Simulation summary

Formula  Symmetry  Theory  Formation energy from the elements [eV atom⁻¹]  measured
KVMoF6  P42/mmc  r2SCAN+U  -2.9  -
Ga2Cr3O8  C2/m  DFT-HSE06  -2.1  -
Na2Se  P-62m  DFT-r2SCAN  -1.2  Na2Se (Fm-3m): formation enthalpy = -341.4 kJ/mol (298 K)
sodium lanthanum oxide  I41/amd  r2SCAN+rVV10  -2.9  -
Cu9O8  Cmmm  DFT-r2SCAN  -0.7  -
sodium triphosphate  C2/c  DFT-r2SCAN  -2.4  formation enthalpy = -1054 kcal/mol (form II, 298 K)
Be3H4ClF  P1  DFT-HSE06  -0.8  -
La5Sn4  Cmce  DFT-PBE  -0.8  -
rock-salt PrN  Fm-3m  DFT-PBE  -1.2  formation enthalpy = -321.3 kJ/mol (powder, 298 K, oxide melt solution calorimetry)
HoTa4C5  C2/m  DFT-PBE  -0.6  -
NaInSi2O6  C2/c  DFT-r2SCAN  -2.6  -
sodium tetrafluoroferrate(III)  P21212  r2SCAN+U  -2.8  -